First-principles data

Rb3Ag3Sb2 (space group R-3m) | DFT-r2SCAN | formation energy -0.42 eV/atom
HfPSe (space group Immm) | HISS | calculated band gap E_g 0.00 eV
LaAlGe (space group I41md) | DFT-HSE06 | atomic volume 23.3 Å³ per atom; vs measured: volume 23.23 Å³/atom (diffraction)
WAs2 (space group C2/m), +1% uniaxial strain along [010] | DFT-HSE06 | calculated band gap E_g 0.00 eV
ScAg2Al3 (space group P6/mmm), in the ScCu2Al3 lattice | r2SCAN-L | N(E) within ~0.2 eV of E_F 0.266 states/eV per atom
ordered In0.75Ga0.25P (space group R-3m) | DFT-HSE06 | N(E) within ~0.2 eV of E_F 0.413 states/eV per atom
t-LaNbO4 | DFT-r2SCAN | atomic volume 14.1 Å³ per atom; vs measured: LaNbO4 (C2/c): volume 13.85 Å³/atom (diffraction)
B2 MnPd (space group Pm-3m), ε_biax = -1.2% in the (001) plane | DFT-r2SCAN (remark: not the ground state) | minimum optical phonon frequency ω_min at the Γ point (imaginary modes negative) 198.4 1/cm
V2Ni (space group C2/m) | SG4 | calculated band gap E_g 0.00 eV
YZrIn4 (space group F-43m) | DFT-PBEsol | formation energy -0.27 eV/atom
Au2HgCl3I (space group P1) | DFT-PBEsol (remark: doubtful: it relaxed to a cell whose proportions differ from the given one's by over 8%) | formation energy -0.30 eV/atom
TiCuAl (space group Imma) | SOGGA | atomic volume 14.2 Å³ per atom
Ca2ScAuO6 (space group Fm-3m) | MACE-MPA-0 (machine-learned potential) | formation energy -2.10 eV/atom
ordered Al0.5In0.5GaS2Se (space group P1) | DFT (LDA) | formation energy -0.77 eV/atom
ordered CdSn0.5Ge0.5P2 (space group I-4) | DFT-r2SCAN | length of lattice vector a 5.844 Å | c-axis lattice parameter 11.23 Å | volumetric mass density 4.677 g/cm3 | mean distance to the closest neighbouring atom 2.420 Å
Hg2Zn4S3Se3 (space group P3m1), +1% [0001] uniaxial strain | PET-OMAD-S (machine-learned potential) (remark: without LO-TO splitting) | highest Γ-point phonon frequency 322 1/cm